Simulation summary

With PBEsol, we obtain for HSeY [#187] (ε_[11-20] = +1.2%, uniaxial) a c of 3.839 Å, a mass per unit volume of 5.823 g/cm^3, a ⟨dNN⟩ of 2.424 Å, a min. H–1NN distance of 2.186 Å, a maximum distance from H to its first-shell neighbors of 2.203 Å and a ⟨ε⊥⟩ of -0.235 %. Experiment gives unstrained HSeY (P-6m2) c = 3.888 Å.
With r²SCAN, we obtain for KS2Y [#166] (ε_[11-20] = +1%, uniaxial) a c of 21.90 Å, a mass per unit volume of 3.067 g/cm^3, a ⟨dNN⟩ of 2.869 Å, a min. K–1NN distance of 3.190 Å, a maximum distance from K to its first-shell neighbors of 3.196 Å and a ⟨ε⊥⟩ of -0.243 %. In the lab, unstrained KS2Y (α-NaFeO2 type, R-3m) shows a = 4.022, c = 21.85 Å.
With PBEsol, we obtain for CdHgZn2S4 [P3m1] (-1% biaxial strain in the (10-10) plane) a c of 12.96 Å, a mass per unit volume of 5.453 g/cm^3, a ⟨dNN⟩ of 2.365 Å, a min. Cd–1NN distance of 2.475 Å, a maximum distance from Cd to its first-shell neighbors of 2.495 Å and a lattice strain Δd/d0 of the (10-10) planes of 1.063 %.
With PBE, we obtain for Co6TaW [#187] (ε_biax = -1% in the (10-10) plane) a c of 4.083 Å, a mass per unit volume of 12.83 g/cm^3, a ⟨dNN⟩ of 2.474 Å, a min. Ta–1NN distance of 2.542 Å, a maximum distance from Ta to its first-shell neighbors of 2.578 Å and a lattice strain Δd/d0 of the (10-10) planes of 0.762 %.
With PBE, we obtain for InN3ScY [#107] (ε_biax = -2% in the (100) plane) a c of 13.88 Å, a mass per unit volume of 6.269 g/cm^3, a ⟨dNN⟩ of 2.253 Å, a min. In–1NN distance of 2.251 Å, a maximum distance from In to its first-shell neighbors of 2.474 Å and a lattice strain Δd/d0 of the (100) planes of 1.176 %.
Calculations on Pb5STe4 [#139] (ε_[100] = +1.5%, uniaxial) with PBE yield a c of 32.22 Å, a mass per unit volume of 7.711 g/cm^3, a ⟨dNN⟩ of 3.152 Å, a min. S–1NN distance of 2.975 Å, a maximum distance from S to its first-shell neighbors of 3.249 Å and a ⟨ε⊥⟩ of -0.446 %.
With PBEsol, we obtain for Al7As6Sb [#119] (remark: doubtful) a c of 40.17 Å.
With r²SCAN, we obtain for sodium metaborate (NaBO2) [#14] (remark: doubtful: two programs disagree under PBEsol) a c of 7.766 Å.
Calculations on Ga2NP [#187] with PBE+D3(BJ) (remark: doubtful) yield a c of 6.878 Å.
With r²SCAN, we obtain for AsLi2O12SbSr6 [#148] (ε_biax = +0.8% in the (11-20) plane) a c of 11.15 Å, a mass per unit volume of 5.112 g/cm^3, a ⟨dNN⟩ of 2.097 Å, a min. As–1NN distance of 1.872 Å, a maximum distance from As to its first-shell neighbors of 1.875 Å and a lattice strain Δd/d0 of the (11-20) planes of -0.498 %.
With r²SCAN, we obtain for Sr2TiRuO6 [P4/mmm] (+3.6% biaxial strain in the (100) plane) a c of 8.149 Å, a mass per unit volume of 5.467 g/cm^3, a ⟨dNN⟩ of 2.136 Å, a min. Sr–1NN distance of 2.785 Å, a maximum distance from Sr to its first-shell neighbors of 2.896 Å and a lattice strain Δd/d0 of the (100) planes of -1.721 %.
With PBEsol, we obtain for BaPd2CSe [P4mm] (-1% biaxial strain in the (100) plane) a c of 6.243 Å, a mass per unit volume of 7.857 g/cm^3, a ⟨dNN⟩ of 2.455 Å, a min. Ba–1NN distance of 3.175 Å, a maximum distance from Ba to its first-shell neighbors of 3.333 Å and a lattice strain Δd/d0 of the (100) planes of 1.001 %.